Calculated properties

| formula | space group | case | method | remark | result | experiment |
|---|---|---|---|---|---|---|
| Ti₂MoAu | Ama2, #40 | - | vdW-DF-cx | doubtful: it includes the strain energy of another functional's geometry | formation energy -0.29 eV per atom | - |
| BaSrAgBi | F4̄3m, #216 | +4.5% biaxial (111) strain at constant perpendicular cell length | AM05 | doubtful: the gap is so narrow that the bands may be crossed or inverted | calculated band gap Eg 0.05 eV | - |
| B5N2P2As | I-4m2 | -3% uniaxial strain along [001] | DFT-PBEsol | - | energy difference ΔE with respect to the unstrained lattice 10.44 meV/atom; uniaxial stress (tension positive) -11.37 GPa | - |
| Ag₂S₃ | Fdd2, #43 | - | PBE0-1/3 | - | calculated minimum direct band gap 3.295 eV | - |
| Sc2SnSiO7 | Cm | - | MACE-MPA-0 (machine-learned potential) | - | bulk modulus B 117 GPa | - |
| In₅PAs₃Sb | Imm2, #44 | - | DFT-HSE06 | - | calculated band gap Eg 0.35 eV | - |
| Ti₂AlC MAX phase | P6₃/mmc, #194 | - | SCAN | - | density of states within about 0.2 eV of the Fermi energy 0.320 states/eV per atom | - |
| Sc₂O₂Te | P3̄m1, #164 | - | SevenNet-0 (machine-learned potential) | - | volume per atom 16.4 Å3/atom | - |
| Zr₃RhGa₅ | P6̄2m, #189 | - | OFR2 | - | density of states within about 0.2 eV of the Fermi energy 0.381 states/eV per atom | - |
| Fe₂Pt₃ | I4/mmm, #139 | keeping the Fe₂Ni₃ lattice | DFT-PBEsol | - | net spin moment 0.58 Bohr magnetons per atom | - |
| Ga2AlB2P5 | Cm | - | DFT-HSE06 | - | formation energy -0.36 eV per atom | - |
| TaAu | P4/nmm, #129 | - | DFT-PBEsol | - | bulk modulus B 201 GPa | - |
| CrSnO₂ | P6₃/mmc, #194 | - | DFT-HSE06 | - | net spin moment 0.74 Bohr magnetons per atom | - |
| LaScGe₂O₇ | C2, #5 | - | DFT-HSE06 | - | formation energy -2.68 eV per atom | - |
| MgYNi₂Bi₂ | P3̄m1, #164 | - | DFT (LDA) | - | formation energy -0.30 eV per atom | - |
| Cd₂HfO₄ | C2/m, #12 | - | DFT-r2SCAN | without LO-TO splitting | highest-frequency Γ mode without LO–TO splitting 680 cm-1 | - |
| SrMg2Sb2 | P-3m1 | - | DFT-HSE06 | - | calculated band gap Eg 1.48 eV | - |
| WVS₃Se | P3m1, #156 | - | DFT (LDA) | doubtful | volume per atom 17.0 Å3/atom | - |
| Ti₃S₃Se₂Te | R3, #146 | P = 1 GPa | r2SCAN+D3(BJ) | - | unit-cell edge length a 6.035 Å; cell parameter along the c axis 17.89 Å; ρ_calc 4.640 g/cm^3; average nearest-neighbor distance ⟨dNN⟩ 2.468 Å; shortest bond length from Se to its first coordination sphere 2.559 Å; distance from selenium to the furthest atom in its first coordination sphere 2.559 Å | - |
| Al₅N₂PAs₂ | Cm, #8 | - | DFT-PBEsol | without LO-TO splitting | highest-frequency Γ mode without LO–TO splitting 632 cm-1 | - |
| Mg₂CdO₃ | P3̄m1, #164 | - | HSE12 | - | calculated band gap Eg 4.16 eV | - |
| BaCaMgTe₃ | Cmcm, #63 | (100) biaxial strain, ε = +3% | DFT-r2SCAN | - | min. optical phonon freq. at Γ (imag. as negative) 26.92 cm-1; average high-frequency dielectric constant 5.510; long-wavelength index of refraction (isotropic average) 2.347 | - |
| LaScCu2 | P4/mmm | - | DFT-HSE06 | without LO-TO splitting | highest-frequency Γ mode without LO–TO splitting 188 cm-1 | - |
| CsInO₂ | R3̄m, #166 | - | DFT-PBEsol | - | largest normal-mode wavenumber at the simulation cell's Brillouin-zone center 447.8 cm-1 | - |
| GaAl₂As₃ | C222₁, #20 | keeping the GaAl₂P₃ lattice | evGW0@r2SCAN | - | calculated minimum direct band gap 1.723 eV | - |
| antifluorite Mg₂Ge | - | - | r2SCANh | - | calculated minimum direct band gap 2.127 eV | smallest direct gap 1.6 eV (fluorite, Γ15 to Γ1 transition, from optical spectra) |
| AuAgSb₄ | P2/m, #10 | - | PET-OMAD-S (machine-learned potential) | - | volume per atom 24.3 Å3/atom | - |
| Zr₄WCr | P4/mmm, #123 | - | DFT-PBEsol | without LO-TO splitting | highest-frequency Γ mode without LO–TO splitting 200 cm-1 | - |
| PbMgSSe | P6₃mc, #186 | P = 1 GPa | r2SCAN+rVV10 | - | unit-cell edge length a 4.004 Å; cell parameter along the c axis 15.19 Å; ρ_calc 5.394 g/cm^3; average nearest-neighbor distance ⟨dNN⟩ 2.579 Å; mean Mg-site bond distance (CN = 4) 2.486 Å | - |
| As | C2/m | - | r2SCAN+D3(BJ) | - | ρ_calc 5.739 g/cm^3; average nearest-neighbor distance ⟨dNN⟩ 2.513 Å; unit-cell edge length a 6.508 Å; b 3.753 Å; cell parameter along the c axis 4.161 Å; conventional unit cell angle β 121.4 degrees | As (grey, trigonal, R-3m): density 5.73 g/cm³ (298 K) |
| Pt₂CuIn | I4/mmm, #139 | - | PET-OMAD-S (machine-learned potential) | - | C44 67.73 GPa; isotropic Poisson ratio (VRH) 0.362; longitudinal sound velocity vl (polycrystalline) 4.082 km s⁻¹; polycrystalline transverse sound velocity 1.899 km s⁻¹; Debye temperature ΘD from the average sound velocity 257.3 K | - |
| chalcopyrite ZnSnAs₂ | I4̄2d, #122 | P = 2 GPa | DFT-HSE06 | - | volume per atom 24.8 Å3/atom | ZnSnAs2 (I-42d) at ambient pressure: volume 25.04 Å³/atom (diffraction) |